Computed values

Formula & Space group & experiment & Method & Result \\
\hline
MoPt$_{3}$ & Pm-3m & - & DFT (PBE) & maximum atomic magnetic moment μ$_{max}$ 1.32 μB; J$_{s}$ 0.35 T; absolute value of the spin polarization at E$_{F}$ 49 %; energy of the lowest non-ferromagnetic order relative to the ferromagnetic state 32 meV per magnetic atom \\
CoF$_{6}$K$_{2}$ & Fm-3m & - & r2SCAN+U & volume 15.1 Å^3/atom \\
LiO$_{5}$PTc & Cmme & - & r2SCAN meta-GGA & volume 10.6 Å^3/atom \\
FeO$_{4}$SiSr & Cc & - & r2SCAN+U & heat of formation -2.77 eV per atom \\
anhydrite III (CaO$_{4}$S) & P6$_{4}$22 & formation enthalpy -340.64 kcal/mol, or -2.4619 eV/atom (α, soluble) & DFT (PBE) & heat of formation -2.18 eV per atom \\
Cs$_{2}$HfO$_{3}$ & C2/m & - & HSE06 hybrid DFT & computed E$_{g}$ 3.85 eV \\
Al$_{2}$As$_{3}$B & Cmc2$_{1}$ & - & HSEsol & computed E$_{g}$ 1.70 eV \\
CoRhZn₂ intermetallic & #225 & - & DFT (PBEsol) & crystal density 9.81 g/cm3; DOS(E$_{F}$) 1.24 per eV per atom \\
Cl$_{3}$CrRb & Pm-3m & - & r2SCAN+rVV10 & maximum atomic magnetic moment μ$_{max}$ 3.52 μB; J$_{s}$ 0.39 T; absolute value of the spin polarization at E$_{F}$ 100 %; energy of the lowest non-ferromagnetic order relative to the ferromagnetic state 59.2 meV per magnetic atom \\
ordered Cs$_{0.5}$K$_{0.5}$FeS$_{2}$ & C2 & - & r2SCAN meta-GGA & crystal density 3.07 g/cm3; energy above the lowest-energy combination of other phases 12 meV atom⁻¹; cohesive energy per atom 3.89 eV per atom \\
GeNb2O6 & Cc & - & G₀W₀@r2SCAN & minimum over k of E$_{c}$(k) − E$_{v}$(k) in r2SCAN-based G0W0 3.30 eV; energy of the minimum direct gap above E$_{g}$ in r²SCAN-based G₀W₀ 0.04 eV \\
Na$_{2}$S$_{4}$SiZn & Pc & - & r2SCAN+rVV10 & volume 21.4 Å^3/atom \\
B$_{6}$Co$_{7}$Gd$_{3}$Ir$_{2}$ & Cmmm & - & r2SCAN meta-GGA & crystal density 10.72 g/cm3; energy above the lowest-energy combination of other phases 37 meV atom⁻¹; cohesive energy per atom 5.82 eV per atom; DOS(E$_{F}$) 0.27 per eV per atom \\
KP$_{2}$Rh$_{2}$ & I4/mmm & volume 19.59 Å³/atom (diffraction) & DFT (PBE) & volume 20.5 Å^3/atom \\
Mn$_{11}$O$_{16}$ & P2 & - & r2SCAN+U & heat of formation -1.96 eV per atom \\
T′-CuLa$_{2}$O$_{4}$ & - & - & r2SCAN+rVV10 & computed E$_{g}$^dir 0.74 eV \\
Br$_{4}$CuGa & P-42c & - & HSE06 hybrid DFT & computed E$_{g}$^dir 2.97 eV \\
orthorhombic CuGeO$_{3}$ & Pmma & - & constrained RPA (on PBEsol's bands without spin) & partially screened Coulomb interaction U of the frontier d bands (cRPA) 3.2 eV; correlation strength U/W of the frontier d bands from constrained RPA 2.77; ratio of the intersite electron-transfer energy cost to the hopping-induced orbital broadening 2.63 \\
terbium ruthenium copper silicide (Tb₂Ru₂CuSi) & #12 & - & r2SCAN meta-GGA & heat of formation -0.54 eV per atom \\
N$_{2}$SiSr & P2$_{1}$/c & band gap 4.2 eV (powder, diffuse reflectance) & PBE0 & DFT-PBE0 energy gap E$_{g}$ 4.80 eV \\
MgPtSr & Pnma & - & r2SCAN meta-GGA & magnetization M 0.00 μB/atom \\
(S2Cl3)2(SO4) & C2 & - & PBE+D3 & crystal density 2.10 g/cm3 \\
Cr2SnO6 & P42/mnm & - & r2SCAN meta-GGA & maximum atomic magnetic moment μ$_{max}$ 1.80 μB; J$_{s}$ 0.50 T; absolute value of the spin polarization at E$_{F}$ 100 %; energy of the lowest non-ferromagnetic order relative to the ferromagnetic state 36 meV per magnetic atom \\
Sc2Co & I4/mcm & - & r2SCAN meta-GGA & maximum atomic magnetic moment μ$_{max}$ 0.87 μB; J$_{s}$ 0.00 T; absolute value of the spin polarization at E$_{F}$ 0.0 % \\
BaCsO$_{6}$UZr & P-42$_{1}$m & - & HSE06 hybrid DFT & computed E$_{g}$ 3.75 eV \\
F$_{6}$NiSn & R-3 & volume 13.18 Å³/atom (diffraction) & DFT (PBE) & volume 14.1 Å^3/atom \\
CuFeSe$_{2}$ & P-42m & CuFeSe2 (P-42c): volume 21.12 Å³/atom (diffraction) & r2SCAN+rVV10 & volume 20.8 Å^3/atom \\
BeMn$_{2}$S$_{4}$ & Fd-3m & - & r2SCAN meta-GGA & volume 16.9 Å^3/atom \\
tetragonal CsAuBr3 perovskite & I4/mmm & optical gap 1.6 eV (distorted perovskite, optical reflectivity) & HSE06 hybrid DFT & computed E$_{g}$^dir 0.79 eV \\
MnNaS$_{2}$ & I-42d & - & r2SCAN meta-GGA & energy above the lowest-energy combination of other phases 126 meV atom⁻¹ \\
BHS & I-4 & - & r2SCAN meta-GGA & computed E$_{g}$ 3.94 eV \\
O$_{2}$Th & Fm-3m & band gap 5.75 eV & HSE06 hybrid DFT & computed E$_{g}$ 6.13 eV \\